Calculated properties

Q: What does r2SCAN shifted to the HSE06 gap+SOC give for Na2LaBiS4 in P2/m?
A: The refractive index at long wavelengths is 2.61, the electronic permittivity is 6.80, the refractive index at 589 nm is 2.93, the birefringence at long wavelengths is 0.210, the birefringence at 589 nm is 0.330 and the onset of direct absorption at 1 per μm is 2.43 eV.

Q: What does r2SCAN shifted to the HSE06 gap give for ZnMgSeS in R3m?
A: The refractive index at long wavelengths is 2.21, the electronic permittivity is 4.87, the refractive index at 589 nm is 2.31, the birefringence at long wavelengths is 0.041, the birefringence at 589 nm is 0.062 and the Abbe number is 15.

Measurements on K2TaF7 (P21/c) find a refractive index of 1.417 (single crystal, at 589 nm, middle principal value).
Task: estimate the r2SCAN shifted to the HSE06 gap result for K2TaF7 in Pnma.
Answer: refractive index at long wavelengths 1.45, electronic permittivity 2.11, refractive index at 589 nm 1.46, birefringence at long wavelengths 0.012, birefringence at 589 nm 0.013 and Abbe number 82

Measurements on Cu2V2O7 (C2/c) find a refractive index of 2.055 (β, at 589 nm).
Q: What does r2SCAN shifted to the HSE06 gap give for β-Cu2V2O7 in C2/c?
A: The refractive index at long wavelengths is 2.09, the electronic permittivity is 4.36, the refractive index at 589 nm is 2.17, the birefringence at long wavelengths is 0.242, the birefringence at 589 nm is 0.282 and the Abbe number is 18.

Task: estimate the r2SCAN+rVV10 shifted to the HSE06 gap result for Ag2SnTe2 in Pm.
Answer: refractive index at long wavelengths 4.21, electronic permittivity 17.7, refractive index at 589 nm 4.32, birefringence at long wavelengths 0.539, birefringence at 589 nm 0.813 and onset of direct absorption at 1 per μm 0.78 eV

Experiment gives Mg3B2O6 (Pnnm) a refractive index of 1.653 (at 589 nm, middle principal value, optical mineralogy).
Task: estimate the r2SCAN shifted to the HSE06 gap result for kotoite (Mg₃B₂O₆).
Answer: refractive index at long wavelengths 1.63, electronic permittivity 2.67, refractive index at 589 nm 1.65, birefringence at long wavelengths 0.022, birefringence at 589 nm 0.022 and Abbe number 81

Task: estimate the r2SCAN+U shifted to the HSE06 gap result for CoRhF6 in C2.
Answer: refractive index at long wavelengths 2.34, electronic permittivity 5.48, birefringence at long wavelengths 0.484, birefringence at 589 nm 1.009, onset of direct absorption at 1 per μm 1.13 eV and calculated onset above band gap 0.16 eV

Q: What does r2SCAN shifted to the HSE06 gap give for (H3O)LiSO4 in Pna21?
A: The refractive index at long wavelengths is 1.51, the electronic permittivity is 2.28, the refractive index at 589 nm is 1.52, the birefringence at long wavelengths is 0.040, the birefringence at 589 nm is 0.041 and the Abbe number is 88.

Q: What does r2SCAN+U shifted to the HSE06 gap give for silver zinc nickel fluoride (Ag₂ZnNiF₆) in P1̄?
A: The refractive index at long wavelengths is 1.65, the electronic permittivity is 2.72, the refractive index at 589 nm is 1.67, the birefringence at long wavelengths is 0.001, the birefringence at 589 nm is 0.001 and the Abbe number is 53.

Task: estimate the r2SCAN+rVV10 shifted to the HSE06 gap result for C16H17ClN4OS in P-1.
Answer: refractive index at long wavelengths 1.75, electronic permittivity 3.05, refractive index at 589 nm 1.79, birefringence at long wavelengths 0.174, birefringence at 589 nm 0.202 and Abbe number 23

Task: estimate the r2SCAN+rVV10 shifted to the HSE06 gap result for rubidium silver gold sulfide (RbAg₂AuS₂) in C2/m.
Answer: refractive index at long wavelengths 2.37, electronic permittivity 5.60, refractive index at 589 nm 2.56, birefringence at long wavelengths 0.218, birefringence at 589 nm 0.327 and onset of direct absorption at 1 per μm 2.97 eV

Q: What does r2SCAN shifted to the HSE06 gap give for ErAgS2 in I41md?
A: The refractive index at long wavelengths is 2.56, the electronic permittivity is 6.54, the refractive index at 589 nm is 2.72, the birefringence at long wavelengths is 0.091, the birefringence at 589 nm is 0.117 and the onset of direct absorption at 1 per μm is 3.25 eV.

Task: estimate the r2SCAN+U shifted to the HSE06 gap result for radium nickel fluoride (RaNi₂F₆) in P3̄1m.
Answer: refractive index at long wavelengths 1.50, electronic permittivity 2.26, refractive index at 589 nm 1.51, birefringence at long wavelengths 0.000, birefringence at 589 nm 0.000 and Abbe number 78

Task: estimate the r2SCAN+rVV10 shifted to the HSE06 gap result for Cs₂AgCmBr₆ in Fm3̄m.
Answer: refractive index at long wavelengths 1.80, electronic permittivity 3.22, refractive index at 589 nm 1.83, Abbe number 37, onset of direct absorption at 1 per μm 5.03 eV and calculated onset above band gap 0.88 eV

Task: estimate the r2SCAN+rVV10 shifted to the HSE06 gap result for calcium gold fluoride (CaAu₂F₁₂) in C2.
Answer: refractive index at long wavelengths 1.74, electronic permittivity 3.02, refractive index at 589 nm 1.78, birefringence at long wavelengths 0.004, birefringence at 589 nm 0.006 and Abbe number 26

Task: estimate the r2SCAN shifted to the HSE06 gap result for rubidium strontium plutonium oxide (Rb₃Sr₂PuO₆) in C2/m.
Answer: refractive index at long wavelengths 1.81, electronic permittivity 3.28, refractive index at 589 nm 1.84, birefringence at long wavelengths 0.042, birefringence at 589 nm 0.047 and Abbe number 35

Task: estimate the r2SCAN+rVV10 shifted to the HSE06 gap result for AuNaSiH₆ in P1.
Answer: refractive index at long wavelengths 1.81, electronic permittivity 3.28, refractive index at 589 nm 1.87, birefringence at long wavelengths 0.065, birefringence at 589 nm 0.089 and Abbe number 19

Task: estimate the r2SCAN+rVV10 shifted to the HSE06 gap result for lanthanum yttrium selenide (La₃YSe₆) in Pnnm.
Answer: refractive index at long wavelengths 2.75, electronic permittivity 7.58, refractive index at 589 nm 3.05, birefringence at long wavelengths 0.045, birefringence at 589 nm 0.065 and onset of direct absorption at 1 per μm 1.73 eV

Q: What does r2SCAN+rVV10 shifted to the HSE06 gap give for LaMnInSe3 in Pnma?
A: The refractive index at long wavelengths is 2.92, the electronic permittivity is 8.54, the refractive index at 589 nm is 3.55, the birefringence at long wavelengths is 0.056, the birefringence at 589 nm is 0.262 and the onset of direct absorption at 1 per μm is 2.10 eV.

Task: estimate the r2SCAN+rVV10 shifted to the HSE06 gap result for C₁₃H₈Br₃NO in P1̄.
Answer: refractive index at long wavelengths 1.98, electronic permittivity 3.93, refractive index at 589 nm 2.14, birefringence at long wavelengths 0.722, birefringence at 589 nm 0.984 and onset of direct absorption at 1 per μm 2.96 eV

Task: estimate the r2SCAN+rVV10 shifted to the HSE06 gap result for AmRbGeS₄ in P2₁.
Answer: refractive index at long wavelengths 2.19, electronic permittivity 4.78, refractive index at 589 nm 2.45, birefringence at long wavelengths 0.148, birefringence at 589 nm 0.358 and onset of direct absorption at 1 per μm 2.10 eV

Task: estimate the r2SCAN shifted to the HSE06 gap result for barium calcium molybdenum oxide (Ba₂CaMoO₆) in Fm3̄m.
Answer: refractive index at long wavelengths 2.14, electronic permittivity 4.58, refractive index at 589 nm 2.22, Abbe number 19, onset of direct absorption at 1 per μm 3.87 eV and calculated onset above band gap 0.41 eV

Q: What does r2SCAN shifted to the HSE06 gap give for CuSi₂P₃ in Cc?
A: The refractive index at long wavelengths is 3.41, the electronic permittivity is 11.6, the refractive index at 589 nm is 4.23, the birefringence at long wavelengths is 0.108, the birefringence at 589 nm is 0.517 and the onset of direct absorption at 1 per μm is 1.88 eV.

Q: What does r2SCAN shifted to the HSE06 gap give for intermetallic CoBe₄Ga in F4̄3m?
A: The refractive index at long wavelengths is 5.27, the electronic permittivity is 27.7, the refractive index at 589 nm is 4.38, the onset of direct absorption at 1 per μm is 1.02 eV, the calculated onset above band gap is 0.91 eV and the onset of direct absorption at 10 per μm is 1.13 eV.

Task: estimate the r2SCAN+rVV10 shifted to the HSE06 gap result for K3LaCe2Se6 in C2/m.
Answer: refractive index at long wavelengths 2.06, electronic permittivity 4.26, refractive index at 589 nm 2.13, birefringence at long wavelengths 0.104, birefringence at 589 nm 0.121 and Abbe number 23

Task: estimate the r2SCAN shifted to the HSE06 gap result for cadmium platinum fluoride (CdPtF₆) in R3̄.
Answer: refractive index at long wavelengths 1.68, electronic permittivity 2.83, refractive index at 589 nm 1.71, birefringence at long wavelengths 0.022, birefringence at 589 nm 0.025 and Abbe number 38

Q: What does r2SCAN+rVV10 shifted to the HSE06 gap give for Cs2AgPmCl6 in Fm-3m (remark: 4f levels left out)?
A: The refractive index at long wavelengths is 1.74, the electronic permittivity is 3.03, the refractive index at 589 nm is 1.77, the Abbe number is 39, the onset of direct absorption at 1 per μm is 5.38 eV and the calculated onset above band gap is 0.13 eV.

Task: estimate the r2SCAN shifted to the HSE06 gap result for intermetallic TaIrCuAl in F4̄3m.
Answer: refractive index at long wavelengths 4.60, electronic permittivity 21.2, refractive index at 589 nm 5.75, onset of direct absorption at 1 per μm 1.69 eV, calculated onset above band gap 0.95 eV and onset of direct absorption at 10 per μm 1.72 eV

Task: estimate the r2SCAN+rVV10 shifted to the HSE06 gap result for thallium sulfide (Tl₂S₅) in P2₁2₁2₁.
Answer: refractive index at long wavelengths 2.63, electronic permittivity 6.92, refractive index at 589 nm 2.92, birefringence at long wavelengths 0.113, birefringence at 589 nm 0.142 and onset of direct absorption at 1 per μm 2.56 eV

Task: estimate the r2SCAN shifted to the HSE06 gap result for sodium yttrium bismuth oxide (Na₄Y₃BiO₈) in R3̄m.
Answer: refractive index at long wavelengths 1.94, electronic permittivity 3.78, refractive index at 589 nm 1.99, birefringence at long wavelengths 0.115, birefringence at 589 nm 0.121 and Abbe number 27

Task: estimate the r2SCAN+rVV10 shifted to the HSE06 gap result for K2TlIrBr6 in R-3.
Answer: refractive index at long wavelengths 2.05, electronic permittivity 4.22, refractive index at 589 nm 2.17, birefringence at long wavelengths 0.048, birefringence at 589 nm 0.060 and Abbe number 9.3

Task: estimate the r2SCAN+rVV10 shifted to the HSE06 gap result for lead gadolinium bromide (PbGd₂Br₂) in P3̄m1.
Answer: refractive index at long wavelengths 3.67, electronic permittivity 13.4, refractive index at 589 nm 2.20, birefringence at long wavelengths 1.066, birefringence at 589 nm 1.880 and onset of direct absorption at 1 per μm 0.81 eV